compound	symmetry	case	theory	remark	result	experiment
silver aluminium sulfide (AgAlS2)	P3m1	-0.8% (11-20) biaxial strain	WC	-	volume 17.9 Å³ per atom	unstrained AgAlS2 (P3m1): volume = 18.14 Å³/atom (diffraction)
Ni2CuIn	I4/mmm	-	PBEsol	-	density of states within about 0.2 eV of the Fermi level 0.369 states/eV per atom; mean Fermi velocity 6.625 10⁵ m/s; shear modulus (Hill average) 60.48 GPa; Young's modulus (Hill average) 161.8 GPa; elastic constant C11 223.8 GPa; elastic constant C12 123.6 GPa	-
TaZr3C2N2	P-6m2	on the lattice of TaNb3C2N2	LDA (VWN)	-	density of states within about 0.2 eV of the Fermi level 0.349 states/eV per atom	-
sodium tetrachlorozincate (Na2ZnCl4)	Cmmm	-	PBEsol	without LO-TO splitting	top optical phonon 232 cm⁻¹	-
calcium hexafluorotitanate (CaTiF6)	Fm-3m	uniaxial strain ε = +2% along [110]	HSE06	-	calculated smallest direct gap 7.044 eV	-
ordered In0.25Al0.75As0.75P0.25	P3m1	-	AFQMC	-	cohesive energy 3.785 eV/atom	-
ordered Mg0.25Cd0.75S	P-4m2	-	PBE0	-	calculated band gap 3.27 eV	-
Sc4CSeS2	P2/m	-	PBEsol	-	resistivity at 300 K 28.6 μΩ cm	-
MgSnCl6	R-3	-	r2SCAN	-	density 3.103 g/cm³; mean distance to the nearest neighbour 2.468 Å; lattice constant a 6.228 Å; lattice constant c 17.00 Å; mean distance from the Mg site to its 6 nearest neighbours 2.527 Å	-
ordered Ta0.2Nb0.8N	P-6m2	-	PBEsol	-	volume 10.7 Å³ per atom	-
HgTl2PbCl4	C2/m	-1% biaxial strain in the (100) plane	r2SCAN+SOC	-	energy relative to the unstrained cell 0.477 meV/atom; mean in-plane stress, positive in tension -0.248 GPa	-
TlAsS2	R3m	-	r2SCAN	without LO-TO splitting	top optical phonon 274 cm⁻¹	-
ordered HgS0.25Se0.5Te0.25	P4/mmm	same cell size and shape as Pb4SSe2Te	revTPSS	-	calculated band gap 0.00 eV	-
MgPt2Zn2Ga2	R-3m	-	r2SCAN	-	resistivity at 300 K 8.6 μΩ cm	-
NiAs-type MgTe	P63/mmc	+3% biaxial strain in the (11-20) plane	LDA	-	volume 26.6 Å³ per atom	unstrained MgTe (P63mc): volume = 33.00 Å³/atom (diffraction)
VRuCoSi3	R3m	-1% (0001) biaxial strain	HISS	-	calculated band gap 0.00 eV	-